According to r²SCAN, inverse spinel MgIn2O4 (space group Imma, orthorhombic) has a volume of 13 Å³ per atom.
At the r²SCAN+rVV10 with the gap of HSE06, with independent particles level, PbZrO4 (space group I41/a) shows an extinction coefficient κ of the film at a wavelength of 365 nm of 0.16 and a n_film(365 nm) of 2.81.
At the HSE06 level, MgHfO3 (space group R-3, rhombohedral) (wavelength: 589) shows an index of refraction at λ = 589 nm (HSE06) of 1.89 and a birefringence Δn (λ = 589 nm, HSE06 bands) of 0.078.
At the r²SCAN+rVV10 level, the (111) facet of Cs2NaSbBr6 (space group Fm-3m, cubic) (remark: may be polar) shows a surface energy σ of 0.3 J m-2.
According to r²SCAN+rVV10, NaSn3Te4 (space group Cmmm, orthorhombic) has a shear elastic modulus of 20 GPa and a Young's modulus of elasticity of 53 GPa.
According to r²SCAN, ThSe (space group Fm-3m, cubic) has an E_f of -1.7 eV atom⁻¹.
According to r²SCAN+rVV10, ThHf2N4 (space group Cmcm, orthorhombic) has a volume of 13 Å³ per atom.
At the r²SCAN+rVV10 level, Sr4Pt (space group Cmce, orthorhombic) shows a density ρ of 4.02 g/cm³, a ΔE vs. competing phases of 1 meV per atom, an E_coh of 3.20 eV atom⁻¹ and a Fermi-level density of states of 0.64 per eV per atom.
According to derived from AMSET without the carriers' screening of phonons (r²SCAN's bands fitted to HSE06's, with spin-orbit coupling), and from the phonons' Boltzmann equation (r²SCAN), La(CN2)Br (space group P21/m, monoclinic) has a peak n-type ZT at 900 K with the lattice thermal conductivity scaled from 300 K of 0.245.
According to isotropic Eliashberg theory in PBEsol, Nb4ZnSi (space group P4/mcc, tetragonal) has a superconducting critical temperature Tc from the isotropic Eliashberg equations of 2.4 K.
At the HSE06 level, NaLa2OsO6 (space group P21/c, monoclinic) shows a theoretical direct band gap of 2.58 eV.
As measured, Ba2MgWO6 (Fm-3m) has a volume of 13.35 Å³/atom (diffraction). According to a learned potential, at 300 K with vibrations, on a structure that the potential relaxed and DFT didn't, Ba2MgWO6 (space group Fm-3m, cubic) has a volume at 300 K from a machine-learned potential including vibrational effects of 13.29 Å³ per atom.